First-principles data

| compound | space group | theory | volume [Å^3/atom] | measured |
|---|---|---|---|---|
| HKMg2O12RhSb3 | P-1, No. 2 | DFT-r2SCAN | 12.4 | - |
| B3Os2 | Imm2, No. 44 | DFT-r2SCAN | 9.4 | - |
| AgCa7O16Zn8 | Pm, No. 6 | r2SCANh | 11.9 | - |
| AuCu3-type Pd3Y | - | DFT-r2SCAN | 17.2 | volume 16.83 Å³/atom (diffraction) |
| InNi3S2Sn | R-3m, No. 166 | DFT-r2SCAN | 16.0 | - |
| Ba2O5Sc2 | P4/mbm, No. 127 | DFT-r2SCAN | 15.7 | - |
| B2ClSc2 | P63/mmc, No. 194 | DFT-r2SCAN | 13.1 | - |
| O9P2SiV | P4/ncc, No. 130 | r2SCAN+U | 12.0 | volume 12.02 Å³/atom (diffraction) |
| La2ZnTiO6 | P21/c | DFT-r2SCAN | 12.4 | volume 12.33 Å³/atom (diffraction) |
| Se3Sr2Y | I4/mmm, No. 139 | r2SCAN+rVV10 | 27.6 | - |
| Br24Li6Sn8Tl | C2, No. 5 | HSEsol | 31.6 | - |
| La3O13Si4Y | P-1, No. 2 | DFT-r2SCAN | 13.6 | - |